formula, symmetry, system, theory, remark, volume [Å^3/atom], experiment
CoAl, Pmm2, -2.25% uniaxial strain parallel to [001], EAM (force field), doubtful: it relaxed to a cell whose proportions differ from the given one's by over 8%, 12, -
Zn3InAlO6, R3m, -2.4% uniaxial strain parallel to [1-100], r2SCAN, -, 11, -
InGa3As4, P3m1, -, PET-MAD-S 1.6 (machine-learned potential), -, 24, -
TaW3S2Se6, Pm, +1.5% uniaxial strain parallel to [001], LDA, -, 19, -
HfZrC2, Cm, -, PBE, -, 13, -
4H-GaSe, -, -, PBE+D3(BJ), -, 24, volume 24.41 Å³/atom (diffraction)
InGaAsSb, Pmm2, -, PET-OMAD-S (machine-learned potential), -, 28, -
InGaNAs, P3m1, +1% uniaxial strain parallel to [0001], PET-MAD-S 1.6 (machine-learned potential), -, 19, -
Cu3GaO3, R32, -, PBEsol, -, 11, -
rutile SnO2, P4_2/mnm, -2% uniaxial strain parallel to [100], PBEsol, -, 12, unstrained SnO2 (P42/mnm): volume 11.92 Å³/atom (diffraction)
vacancy-ordered double perovskite Rb2PtCl6, -, -, PET-OMat-S (machine-learned potential), -, 30, volume 26.81 Å³/atom (diffraction)
PtGe3Se3Te, P4/mmm, -2% uniaxial strain parallel to [110], PET-OMAD-S (machine-learned potential), -, 21, -
Hg4SeTe3, P3m1, -, Stillinger-Weber (force field), -, 32, -
InSbS4, Cmmm, external pressure of 6 GPa, PET-OMAD-S (machine-learned potential), -, 22, -
WMo2, P-3m1, -0.5% equibiaxial strain in (0001), SCAN, -, 15, -
HfGe2TiO8, C2/m, -2% equibiaxial strain in (010), r2SCAN, -, 10, -
SrCu4As2, R-3m, -, PBEsol, -, 17, volume 17.08 Å³/atom (diffraction)
cubic CsSnBr3, Pm-3m, +0.5% biaxial strain in the (110) plane, PET-OMAD-S (machine-learned potential), -, 38, -
Mo, Im-3m, -, PBE, -, 16, volume 15.57 Å³/atom (diffraction)
SrMoO3, Pm-3m, external pressure of 20 GPa, r2SCAN, -, 12, -
MgSnO2, P21/m, -1% uniaxial strain along [010], PBEsol, -, 16, -
cubic PdS2, -, -, LDA, -, 16, PdS2 (Pbca): volume 18.99 Å³/atom (diffraction)
zinc-blende CdSe, -, -, PBE, -, 30, CdSe (P63mc): volume 28.05 Å³/atom (diffraction)
GeCdZn4O6, Cm, -, SevenNet-l3i5 (machine-learned potential), -, 14, -
Mo4AlC3, P63/mmc, -, PBEsol, -, 12, -
Se, Pm-3m, -, rSCAN, -, 22, Se (P21/c): volume 30.13 Å³/atom (diffraction)
beta-cristobalite SiO2, Fd-3m, -2.4% uniaxial strain parallel to [111], PET-OMAD-S+D3(BJ) (machine-learned potential), -, 17, unstrained SiO2 (Fd-3m): volume 15.04 Å³/atom (diffraction)
Mg2SnGeO6, R3, -, PBE, -, 11, -
MgO, R-3m, -, PBEsol, -, 9, "MgO (Fm-3m): volume 9.35 Å³/atom (300 K, diffraction)"
SrCaZr2O6, Pmm2, -, PBEsol, -, 14, -
Ag2S, Cmcm, -, PBEsol, -, 19, Ag2S (P21/c): volume 18.93 Å³/atom (diffraction)
RhAgCd4, I4/mmm, -, PBE, -, 23, -